Calculated properties

| Formula | Space group | Method | V/N [Å³ per atom] | experiment |
|---|---|---|---|---|
| SnZnAg2O4 | Pc, #7 | DFT-PBEsol | 14.8 | - |
| Ti3Zr3N | P1, #1 | DFT-PBEsol | 17.5 | - |
| Hf5SSe9 | Cm | PET-OMat-S+D3(BJ) (machine-learned potential) | 24.0 | - |
| Y12SiGeTe6Se4 | C2/m | DFT-HSE06 | 26.6 | - |
| ReCrSc2CSi2 | P1, #1 | DFT-r2SCAN | 14.8 | - |
| ordered Cd0.6Hg0.4Se0.2Te0.8 | Imm2, #44 | r2SCAN+D3(BJ) | 33.4 | - |
| Ru | R-3m | EAM (force field) | 14.1 | Ru (P63/mmc): volume = 13.57 Å³/atom (diffraction) |
| TaNbW4Mo10 | P4/mmm | DFT-PBEsol | 15.6 | - |
| ZnAu4Ge | Fddd, #70 | DFT-PBEsol | 17.4 | - |
| Mn2Pd3Ag5Au | Cm | PET-OMat-S (machine-learned potential) | 16.5 | - |
| IrSi | P21/c, #14 | MACE-MPA-0 (machine-learned potential) | 13.7 | IrSi (Pnma): volume = 13.99 Å³/atom (diffraction) |
| Ag3KCl2F4 | Cmmm, #65 | DFT-PBEsol | 19.8 | - |
| Al2CoPt3Pd3 | Cm, #8 | PET-OMat-S (machine-learned potential) | 14.5 | - |
| InTi3N | C2/m, #12 | r2SCAN+SOC | 15.0 | - |
| GaAgSeSO8 | Cm, #8 | SevenNet-l3i5 (machine-learned potential) | 14.1 | - |
| ZnAu3Y4 | P4/mmm, #123 | PET-OMat-S (machine-learned potential) | 23.2 | - |
| Pt5GeP | P4/mmm, #123 | HSEsol | 14.8 | - |
| Al2Zn2Ca | I4/mmm, #139 | DFT-HSE06 | 19.5 | - |
| ordered Ag2HgSnSe0.5S1.5Te2 | Cm, #8 | DFT-PBEsol | 28.6 | - |
| Mg3ZnO4 | Imm2 | SevenNet-l3i5 (machine-learned potential) | 11.5 | - |
| GaAlZnCu2 | Fmm2, #42 | DFT-r2SCAN | 14.4 | - |
| CoCuO3 | R-3 | DFT-r2SCAN | 9.0 | - |
| PtFe3 | I4/mmm, #139 | DFT-PBEsol | 12.4 | PtFe3 (Pm-3m): volume = 12.97 Å³/atom (diffraction) |
| AuNbTa4 | Amm2, #38 | DFT-HSE06 | 17.7 | - |